| crystal | space group | case | experimental value | functional | remark | result |
|---|---|---|---|---|---|---|
| Li11Gd2Pb5 | P-3m1 | - | - | PBE+U | - | formation energy from the elements -0.29 eV atom⁻¹ |
| ZnSiN2 | P3m1 | at 3 GPa | - | GW (G0W0@PBEsol) | - | calculated lowest direct band-gap energy E_dir 1.878 eV |
| MnCuAlSn | P4mm | +3.6% biaxial strain in the (001) plane, other dimensions held | - | DFT (PBE) | - | density of electronic states g(E) within roughly 0.4 eV on either side of the Fermi level 0.543 states/eV per atom; highest spin magnetic moment among all atomic sites 2.850 μB |
| LiF2H | R-3m | -1% biaxial strain in the (0001) plane | - | revPBE+D3(BJ) | - | calculated VBM–CBM gap 8.40 eV |
| TaHf3N4 | R-3m | at 1.5 GPa | - | DFT-LDA | - | calculated VBM–CBM gap 0.00 eV |
| FeAl3O6 | Pc | - | - | PBE+U | - | lattice parameter along the a axis 5.255 Å; b-axis lattice constant 4.892 Å; c 7.177 Å; β (conventional cell) 95.60 deg |
| Li2SnN2 | P-3m1 | +1% uniaxial strain along [0001] | - | GW (G0W0@LDA) | - | calculated VBM–CBM gap 3.05 eV |
| Fe2O3 | R-3c | +1.5% biaxial strain in the (10-10) plane | unstrained Fe2O3 (α, corundum, R-3c): ordered moment 5 μB (for Fe, approximate, neutron diffraction) | DFT (r2SCAN) | - | density of electronic states g(E) within roughly 0.2 eV on either side of the Fermi level 0.730 states/eV per atom; spin polarization near the Fermi level -21.81 %; highest spin magnetic moment among all atomic sites 3.261 μB |
| Zr2Fe3Ga | P63/mmc | +2.4% biaxial strain in the (10-10) plane, other dimensions held | - | DFT (PBEsol) | - | density of electronic states g(E) within roughly 0.4 eV on either side of the Fermi level 0.744 states/eV per atom; spin polarization near the Fermi level -0.64 %; highest spin magnetic moment among all atomic sites 1.636 μB; ΔE vs. the undeformed cell 18.98 meV atom⁻¹; ⟨σ∥⟩ (tension positive) 8.412 GPa |
| zincblende ZnS | F-43m | -1.5% biaxial strain in the (001) plane | unstrained ZnS (β, F-43m): band gap 3.6 eV (0 K) | GW (G0W0@PBE) | - | calculated lowest direct band-gap energy E_dir 3.172 eV |
| Al3B3N4As2 | P3m1 | at 3 GPa | - | PBE+D3(BJ) | - | calculated VBM–CBM gap 0.00 eV |
| Cu2NiO3 | P42/mmc | +2.4% uniaxial strain along [110] | - | MS2 | - | density of electronic states g(E) within roughly 0.4 eV on either side of the Fermi level 0.618 states/eV per atom |
| Co2PdNi | P-6m2 | - | - | DFT (PBEsol) | - | calculated VBM–CBM gap 0.00 eV |
| MgCdZn4O6 | Cm | - | - | hybrid DFT (HSE06) | - | calculated VBM–CBM gap 2.38 eV |
| α-alane (AlH3) | - | - | - | DFT (PBE) | - | electron effective mass 0.30 m0 |
| RuFeSe4 | P2/m | - | - | DFT-LDA | doubtful: the gap is so narrow that the bands may be inverted | electron effective mass 1.27 m0 |
| fluorite-type CoSi2 | Fm-3m | - | volume 12.87 Å³/atom (diffraction) | DFT (r2SCAN) | - | volume per atom 12.5 Å^3/atom |
| Tl2O | - | 2D slab | - | HSE06@PBE | - | calculated lowest direct band-gap energy E_dir 1.486 eV |
| tetragonal Ru2Sn3 | - | - | - | DFT (PBE) | - | density of electronic states g(E) within roughly 0.4 eV on either side of the Fermi level 0.131 states/eV per atom |
| Bi2SbTe3 | P3m1 | +1% biaxial strain in the (0001) plane | - | PBE+D3(BJ) | - | ΔE vs. the undeformed cell 1.331 meV atom⁻¹; ⟨σ∥⟩ (tension positive) 0.646 GPa |
| β-Zr | Im-3m | - | - | DFT (PBEsol) | - | density of electronic states g(E) within roughly 0.2 eV on either side of the Fermi level 1.839 states/eV per atom; mean carrier speed at the Fermi energy 3.989 10⁵ m/s |
| Zn2SSe | P3m1 | +1% biaxial strain in the (11-20) plane | - | Stillinger-Weber (force field) | - | volume per atom 21.6 Å^3/atom |
| BaMg2P2 | P-3m1 | +2.4% biaxial strain in the (10-10) plane, other dimensions held | - | DFT (PBE) | - | calculated lowest direct band-gap energy E_dir 1.554 eV |
| AlTaNbMo3 | Cmm2 | - | - | PET-OMat-S (machine-learned potential) | - | minimum optical phonon frequency ω_min at the Γ point (imaginary modes negative) 43.48 cm-1 |